crystal	space group	theory	mean atomic volume [Å3/atom]	lab value
Li2MgPtTi2O8	P43212	r²SCAN	10.7	-
lithium niobium vanadium oxide Li3Nb2VO6	Cmcm	r²SCAN	9.1	-
Sr16AcBi8Sc7O48	P-1	HSE06	14.0	-
AcSiSe3	P21/c	r2SCAN+rVV10	27.5	-
CuPd(HCO3)(NO3)3	P21	r2SCAN+U+rVV10	12.4	-
Cs15AgPd8I16Cl32	Cm	HSEsol	32.7	-
sodium lead chloride Na2Pb5Cl12	C2/m	r2SCAN+rVV10	28.1	-
Mo5Ga intermetallic	P-3m1	r²SCAN	15.4	-
cobalt zinc boride Co3ZnB	Pm-3m	r²SCAN	11.0	-
lead hafnium titanium oxide Pb4HfTi3O12	I4mm	r²SCAN	13.3	-
AlB2-type HfB2	-	r²SCAN	9.9	volume = 9.90 Å³/atom (diffraction)
titanium tantalum nickel telluride Ti3Ta4Ni19Te2	P-4m2	r²SCAN	13.6	-
HgBe4Te5	I-4m2	r²SCAN	24.9	-
Cr3Ir2Au2 intermetallic	P4/mmm	r²SCAN	14.8	-
RbPtGa6	P4/mmm	r²SCAN	20.4	-
hafnium niobium sulfide HfNbS4	P2/m	r2SCAN+rVV10	20.8	-
CaSnO3	Pnma	HSE06	12.3	volume = 12.42 Å³/atom (diffraction)
Mn4GeS8	F222	r²SCAN	20.2	-
BaNiO3	P63/mmc	r²SCAN	12.5	BaNiO3 (P63mc): volume = 13.20 Å³/atom (diffraction)
MoSiO2(PO4)	P21/c	r2SCAN+U+rVV10	11.9	-
palladium telluride PdTe	R-3m	rev-vdW-DF2	23.8	PdTe (P63/mmc): volume = 21.17 Å³/atom (diffraction)
Ac2MgIr	Fm-3m	r2SCAN+rVV10	28.3	-
BeZnSi2As4	I-4	HSE06	20.2	-
Li3SbTe3	P213	r2SCAN+D4	26.7	-